Compound & Space group & System & Functional & Remark & Top optical phonon [cm⁻¹] & experimental value \\
\hline
CaAgCuSi$_2$ & I-4m2, tetragonal & at 1.5 GPa & r²SCAN & without LO-TO splitting & 448 & - \\
Mg$_4$SSe$_2$Te & P-4m2, tetragonal & - & r²SCAN & without LO-TO splitting & 343 & - \\
ZrIrCoAl & F-43m, cubic & +2.4% biaxial strain in the (001) plane, other dimensions held & GGA-PBEsol & without LO-TO splitting & 275 & - \\
Ti2Pt2NiCuAl2 & P-4m2 & at 2.5 GPa & GGA-PBEsol & without LO-TO splitting & 342 & - \\
C$_5$N$_4$ & R3c, rhombohedral & - & rVV10 & without LO-TO splitting & 2284 & - \\
NiGaSn & F-43m & - & GGA-PBEsol & without LO-TO splitting & 202 & - \\
scheelite ZrGeO$_4$ & - & +1.6% biaxial strain in the (100) plane, other dimensions held & PET-OMAD-S (machine-learned potential) & without LO-TO splitting & 733 & unstrained ZrGeO4 (I41/a): highest zone-centre phonon 802 cm⁻¹ (powder, Raman spectroscopy) \\
Nb$_2$VRh & P4/mmm, tetragonal & +1.5% biaxial strain in the (001) plane & HSE06 & without LO-TO splitting & 288 & - \\
Pb2CuAuO4 & P4/mmm & on the lattice of Ba2CuAuO4 & r²SCAN & without LO-TO splitting & 585 & - \\
TlSbTeO$_6$ & P312, trigonal & -2% biaxial strain in the (0001) plane & r²SCAN & without LO-TO splitting & 700 & - \\
AgMn$_2$InTe$_4$ & I-42m, tetragonal & +1.5% biaxial strain in the (001) plane & MACE-MPA-0+D3(BJ) (machine-learned potential) & without LO-TO splitting & 173 & - \\
Al$_3$Ga$_2$As$_5$ & R3m, rhombohedral & - & MACE-MPA-0 (machine-learned potential) & without LO-TO splitting & 339 & - \\
InGdPtGe$_2$ & I-4m2, tetragonal & - & SevenNet-l3i5 (machine-learned potential) & without LO-TO splitting & 227 & - \\
GaAl$_3$P$_3$Sb & P3m1, trigonal & - & r²SCAN & without LO-TO splitting & 453 & - \\
CuInTe$_2$ & Pmn2$_1$, orthorhombic & - & r²SCAN & without LO-TO splitting & 186 & - \\
NbWRu6Si4 & I4/mmm & - & GGA-PBEsol & without LO-TO splitting & 418 & - \\
ZrPd2Ga & Fm-3m & - & r²SCAN & without LO-TO splitting & 181 & - \\
Mg$_2$Co$_3$As & R-3m, rhombohedral & - & r²SCAN & without LO-TO splitting & 354 & - \\
TiMo$_3$C$_2$N$_2$ & I4/mmm, tetragonal & - & PET-MAD-S 1.6 (machine-learned potential) & without LO-TO splitting & 530 & - \\
CrGa$_2$S$_4$ & P-3m1, trigonal & -0.75% biaxial strain in the (0001) plane & r2SCAN+rVV10 & without LO-TO splitting & 381 & - \\
Pb$_3$Ge$_5$ & Amm2, orthorhombic & - & GGA-PBEsol & without LO-TO splitting & 229 & - \\
Zr6AlSn & P4/mmm & - & PET-OMAD-S (machine-learned potential) & without LO-TO splitting & 265 & - \\
CdI2-type SiS$_2$ & P-3m1, trigonal & +3% biaxial strain in the (0001) plane & HSE06+D3 & without LO-TO splitting & 560 & unstrained SiS2 (bulk chain structure of edge-sharing tetrahedra, Ibam): highest zone-centre phonon 630 cm⁻¹ (Raman) \\
MoZn$_4$ & Im-3m, cubic & - & MACE-MPA-0 (machine-learned potential) & without LO-TO splitting & 255 & - \\
K$_2$CaMgAs$_2$ & P-4m2, tetragonal & - & BLYP & without LO-TO splitting & 234 & - \\
CoNi3 & R-3m & +0.8% biaxial strain in the (0001) plane & GGA-PBEsol & without LO-TO splitting & 309 & - \\
Cd$_2$SSe & I4$_1$/amd, tetragonal & -1.5% biaxial strain in the (001) plane & CHGNet 0.3.0 (machine-learned potential) & without LO-TO splitting & 142 & - \\
CuBiSe$_2$ & R3m, rhombohedral & - & GGA-PBEsol & without LO-TO splitting & 213 & - \\
TlCl$_2$Br & Cm, monoclinic & - & HSE06+D3 & without LO-TO splitting & 246 & - \\
L12 Ni$_3$Ga & - & - & GGA-PBEsol & without LO-TO splitting & 287 & - \\
Ga$_2$Se$_2$Te & I4$_1$md, tetragonal & -1% uniaxial strain along [001] & GGA-PBEsol & without LO-TO splitting & 283 & - \\
CsZn₄P₂As & P4/mmm & - & MACE-MPA-0 (machine-learned potential) & without LO-TO splitting & 282 & - \\